At the PET-OMAD-S (machine-learned potential) level, CaIr₂SiGe [I4mm, #107] (remark: without LO-TO splitting) shows a maximum zone-center phonon frequency (no LO-TO splitting) of 404 1/cm.
According to PET-MAD-S 1.6 (machine-learned potential), CsRbAu2Br2F4 [Cm] (on the lattice of CsRbAu2Cl2F4) (remark: without LO-TO splitting) has a maximum zone-center phonon frequency (no LO-TO splitting) of 584 1/cm.
At the HSE06 hybrid DFT level, CaCu2SiSe2Te2 [C2] (remark: without LO-TO splitting) shows a maximum zone-center phonon frequency (no LO-TO splitting) of 396 1/cm.
At the PET-OMAD-S (machine-learned potential) level, Zr₂VB₄ [Immm, #71] (remark: without LO-TO splitting) shows a maximum zone-center phonon frequency (no LO-TO splitting) of 898 1/cm.
According to r2SCAN meta-GGA, Ti4CO [P2/m] (on the lattice of Zr4CO) (remark: without LO-TO splitting) has a maximum zone-center phonon frequency (no LO-TO splitting) of 560 1/cm.
According to r2SCAN meta-GGA, PbSnO₃ [R-3, #148] (at 9 GPa) (remark: without LO-TO splitting) has a maximum zone-center phonon frequency (no LO-TO splitting) of 663 1/cm.
According to SevenNet-l3i5+D3(BJ) (machine-learned potential), chalcopyrite ZnSnN₂ (at 7.5 GPa) (remark: without LO-TO splitting) has a maximum zone-center phonon frequency (no LO-TO splitting) of 688 1/cm.
According to r2SCAN meta-GGA, Sn₃Ge₈Si [P3m1, #156] (+2.25% shear strain between [11-20] and [0001]) (remark: without LO-TO splitting) has a maximum zone-center phonon frequency (no LO-TO splitting) of 371 1/cm.
According to DFT-LDA, ZnP₂ [P6₃/mmc, #194] (on the lattice of HgP2) (remark: without LO-TO splitting) has a maximum zone-center phonon frequency (no LO-TO splitting) of 500 1/cm.
According to HSE06 hybrid DFT, MgHfZnGa [Pmmm] (+0.75% biaxial strain in the (010) plane) (remark: without LO-TO splitting) has a maximum zone-center phonon frequency (no LO-TO splitting) of 291 1/cm.
According to SG4, BaCaAs₂ [P-6m2, #187] (remark: without LO-TO splitting) has a maximum zone-center phonon frequency (no LO-TO splitting) of 223 1/cm.
According to r2SCAN meta-GGA, stannite-type Cu₂CdSnSe₄ (-1.2% biaxial strain in the (100) plane) (remark: without LO-TO splitting) has a maximum zone-center phonon frequency (no LO-TO splitting) of 231 1/cm.
At the SevenNet-0 (machine-learned potential) level, Pd₂AgSn [Fm-3m, #225] (remark: without LO-TO splitting) shows a maximum zone-center phonon frequency (no LO-TO splitting) of 127 1/cm.
According to rVV10, Sb₂Se₂Te [R-3m, #166] (-2% uniaxial strain along [11-20]) (remark: without LO-TO splitting) has a maximum zone-center phonon frequency (no LO-TO splitting) of 181 1/cm.
At the DFT (PBEsol) level, Ca2HgNSb [P4/mmm] (remark: without LO-TO splitting) shows a maximum zone-center phonon frequency (no LO-TO splitting) of 414 1/cm.
When unstrained GdVO4 (I41/a) is measured, the highest zone-centre phonon is 830 cm⁻¹ (Raman). At the MACE-MPA-0+D3(BJ) (machine-learned potential) level, GdVO₄ [P4/nbm, #125] (-3% uniaxial strain along [110], other dimensions held) (remark: without LO-TO splitting) shows a maximum zone-center phonon frequency (no LO-TO splitting) of 797 1/cm.
According to HSE06 hybrid DFT, AuAlTe₂ [I-42d, #122] (remark: without LO-TO splitting) has a maximum zone-center phonon frequency (no LO-TO splitting) of 316 1/cm.
At the MACE-MPA-0 (machine-learned potential) level, Ag₂AuTlTiS₄ [P-42m, #111] (remark: without LO-TO splitting) shows a maximum zone-center phonon frequency (no LO-TO splitting) of 354 1/cm.
Experiment gives InSe (R3m) a highest zone-centre phonon of 227 cm⁻¹ (gamma (layered), Raman). At the CHGNet 0.3.0+D3(BJ) (machine-learned potential) level, rhombohedral InSe (remark: without LO-TO splitting) shows a maximum zone-center phonon frequency (no LO-TO splitting) of 166 1/cm.
According to CHGNet 0.3.0 (machine-learned potential), Cd5STe4 [R3m] (-1.6% uniaxial strain along [1-100]) (remark: without LO-TO splitting) has a maximum zone-center phonon frequency (no LO-TO splitting) of 192 1/cm.
At the r2SCAN meta-GGA level, Zn₂GeSiSbP₃ [P1, #1] (remark: without LO-TO splitting) shows a maximum zone-center phonon frequency (no LO-TO splitting) of 458 1/cm.
Experimentally, SiC (3-layer polytype, F-43m) has a highest zone-centre phonon of 795 cm⁻¹ (Raman). At the DFT (PBEsol) level, 27R-SiC [R3m] (remark: without LO-TO splitting) shows a maximum zone-center phonon frequency (no LO-TO splitting) of 940 1/cm.
According to r2SCAN meta-GGA, In₃Ga₄P₆As [R3m, #160] (+3% biaxial strain in the (0001) plane, other dimensions held) (remark: without LO-TO splitting) has a maximum zone-center phonon frequency (no LO-TO splitting) of 363 1/cm.
According to r2SCAN meta-GGA, CuSi₂P₃ [Imm2, #44] (remark: without LO-TO splitting) has a maximum zone-center phonon frequency (no LO-TO splitting) of 529 1/cm.